First-principles data

compound & symmetry & case & functional & remark & result & measured \\
\hline
magnesium oxide & - & - & LDA & - & volume 9.0 Å³/atom & volume = 9.44 Å³/atom (diffraction) \\
rhombohedral calcium bromide & R$\bar{3}$m & - & r2SCAN+D3(BJ) & - & ρ 3.419 g/cm^3; average nearest-neighbor distance ⟨d$_{NN}$⟩ 2.900 Å; a 4.243 Å; length of lattice vector c 18.68 Å; mean Br-site bond distance (CN = 3) 2.900 Å & CaBr2 (Pnnm): density = 3.4 g/cm³ (298 K) \\
alpha-platinum dioxide & P6$_{3}$mc & +2% biaxial strain in the (0001) plane & LDA & - & volume 11.3 Å³/atom & - \\
trigonal RbNaZn$_{2}$P$_{2}$ & P$\bar{3}$m1 & - & PBEsol & - & CBM effective mass 0.14 mₑ & - \\
monoclinic Ge$_{2}$BiAsSe$_{5}$ & Cm & - & r2SCAN & doubtful: the gap is so narrow that the bands may be inverted & CBM effective mass 0.34 mₑ & - \\
orthorhombic In$_{2}$TlAl$_{2}$Sb$_{5}$ & Imm2 & - & r2SCAN+SOC & - & volume 33.0 Å³/atom & - \\
tetragonal Cu$_{2}$InBS$_{4}$ & I$\bar{4}$ & - & PBEsol & - & mean phonon thermal conductivity κ$_{ph}$ at a temperature of 300 K 4.857 W/m·K; lattice thermal conductivity κ$_{⊥}$ (normal to c) at 300 K 4.866 W/m·K; c-axis lattice thermal conductivity at 300 K 4.838 W/m·K; orientation-averaged phonon thermal conductivity at 300 K for isotopically pure material 4.900 W/m·K & - \\
tetragonal CsNaLi$_{2}$Se$_{2}$ & P4mm & - & mBEEF & - & hole eff. mass (directional harmonic avg.) 1.038 mₑ & - \\
triclinic SnPb$_{5}$C$_{4}$Ge$_{2}$ & P1 & - & r2SCAN & - & ρ 8.460 g/cm^3; average nearest-neighbor distance ⟨d$_{NN}$⟩ 2.346 Å; a 6.883 Å; cell parameter along the b axis 6.891 Å; length of lattice vector c 6.893 Å; average bond length from Pb to its 2 closest atoms 2.335 Å & - \\
tetragonal RuPdAs & P4/nmm & - & PBEsol & - & heat of formation -0.19 eV/atom & - \\
Pb3S4 & Pbam & - & r2SCAN & - & frequency of the lowest Γ-point optical mode (negative values denote imaginary frequencies) 19.35 cm⁻¹ & - \\
chalcopyrite-type zinc silicon phosphide & - & - & vdW-DF & - & calculated E$_{gap}$ 1.67 eV & band gap = 2.07 eV (chalcopyrite, pseudodirect) \\